NbHf₂N₃ (Cmcm), (001) slab, t_film = 8.9 Å
functional: r²SCAN+rVV10
DOS within ~0.2 eV of EF: 0.385 states/eV per atom

δ2-MoN, (101̄0) slab, t_film = 7.5 Å
functional: PBEsol
DOS within ~0.2 eV of EF: 0.870 states/eV per atom

CoTi, (110) film, about 8 Å thick
functional: revPBE
DOS within ~0.2 eV of EF: 0.789 states/eV per atom
spin polarization ratio near the Fermi energy: 24.66 %
maximum spin magnetic moment on a single atom: 0.683 μB

ZrTiS2Se2 (Pm)
functional: PBE
remark: doubtful
DOS within ~0.2 eV of EF: 0.137 states/eV per atom

SnP, (100)-cut slab, approx. thickness 12 Å, In instead of the outermost Sn
functional: rev-vdW-DF2
remark: doubtful
DOS within ~0.2 eV of EF: 0.440 states/eV per atom

B2 RhFe (Pm3̄m), (110) slab, t_film = 8.4 Å
functional: PW91
DOS within ~0.2 eV of EF: 0.867 states/eV per atom
spin polarization ratio near the Fermi energy: -56.92 %
maximum spin magnetic moment on a single atom: 3.219 μB

Nb, (110)-cut slab, approx. thickness 9 Å, Mo instead of the outermost Nb
functional: LDA
DOS within ~0.2 eV of EF: 0.951 states/eV per atom

TiCoO₃ (R3̄)
functional: WC
DOS within ~0.2 eV of EF: 0.624 states/eV per atom
spin polarization ratio near the Fermi energy: -99.99 %
maximum spin magnetic moment on a single atom: 2.471 μB
expt.: ordered moment 3.08 μB (for Co, at 1.5 K, by neutron diffraction, on a powder)